DFT results

According to PBE, KRbNiO2 (Cmcm, no. 63) has a ρ_calc of 3.209 g/cm³, an average distance from each atom to its closest neighbor of 2.148 angstrom, an a-axis length of 5.872 angstrom, a lattice parameter b of 12.97 angstrom, a c lattice constant of 5.848 angstrom and a mean interatomic distance between rubidium and its 5 nearest neighbouring atoms of 2.932 angstrom.
At the PBEsol level, SnGe2N4 (P21/m) shows a mean interatomic distance between germanium and its 4 nearest neighbouring atoms of 1.854 angstrom.
According to optB88-vdW, a thin (010)-oriented layer of Cu2Al3 (parent-cubic {331} orientation, thickness of about 9 Å, with replacement of the outermost aluminum by indium) has an E_vac − E_F of 3.97 eV.
According to PBE+D3(BJ), a substitutional vanadium impurity at the Mo site (next to 6 S) in ordered MoSSe0.25Te0.75 (P3m1, no. 156) (V doping level: 8.33%) (remark: doubtful) has a total spin magnetic moment of the cell of 0.141 μ_B and a maximum spin magnetic moment on a single atom of 0.032 μ_B.
At the r²SCAN level, the (11-20) NbVCO surface (R3m, no. 160) (6.1 Å slab) shows a specific surface energy of 2.47 J/m2.
At the LDA level, the (10-10) IrPt surface (R-3m, no. 166) (6.3 Å slab) shows an E_vac − E_F of 5.89 eV.
According to PBEsol, Zn_{Te}^{×} in Zn3SSeTe (P3m1, no. 156) (24-atom host supercell, chemical potentials taken from the elemental phases) has an E_form of 3.01 eV.
At the PBEsol level, Sb_{Se} (site 1 of 2) in beta-NaFeO2-type LGSe (1/16 substitution) shows an a-axis length of 6.988 angstrom, a lattice parameter b of 8.338 angstrom, a c lattice constant of 6.535 angstrom, an average distance from the dopant site to its 4 nearest neighbors of 2.756 angstrom and a ΔV/V (per-atom volumes) of 1.572 %.
At the PBE+D3(BJ) level, ZrPtSe2Te2 (Pm, no. 6) shows a volume per atom of 23.9 A^3/atom.
According to rev-vdW-DF2, a two-dimensional (2D) nanosheet of TlGeF3 (P2_1/m, no. 11) (1-layer-thick film) has an effective mass of electrons of 0.93 m₀.
At the MACE-MPA-0 (machine-learned potential) level, a (0 0 1) slab of galena (lead(II) sulfide) (5.9 Å slab) shows a specific surface energy of 0.10 J/m2.
According to PBE+D3(BJ), In_{Nb} in ordered Ta0.5Nb0.5SeTe (P-6m2, no. 187) (In doping level: 11.1%) has a density of states within about 0.4 eV of the Fermi energy of 0.647 states/eV per atom.
According to r²SCAN, V_{Si}^{×} (next to 4 Si and 4 Zr) in C49 zirconium disilicide (periodic cell with 54 atoms) has a mean outward relaxation of the nearest neighbours around the defect of 0.020 angstrom and a maximum host-atom displacement of 0.084 angstrom.
According to HSE06@PBE, a two-dimensional (2D) nanosheet of alpha-germanium selenide (4-layer-thick film) has a valence band maximum below the vacuum level of 4.91 eV. When GeSe (orthorhombic (GeS-type, Pnma)) is measured, the ionisation energy is 5.47 eV (photoemission).
At the PBE+D3(BJ) level, Cr_{Mo} (next to 2 S and 4 Se) in MoSSe (Cm, no. 8) (1/8 substitution) (remark: doubtful) shows an a-axis length of 25.47 angstrom, a lattice parameter b of 3.200 angstrom, a c lattice constant of 5.537 angstrom, an average distance from the dopant site to its 6 nearest neighbors of 2.402 angstrom and a ΔV/V (per-atom volumes) of -0.968 %.
At the r²SCAN level, a thin (110)-oriented layer of TiO2 (titanium dioxide) (~10 Å thick, outermost O replaced by Se) shows a degree of spin polarisation around E_F of 36.63 % and a maximum spin magnetic moment on a single atom of 0.268 μ_B.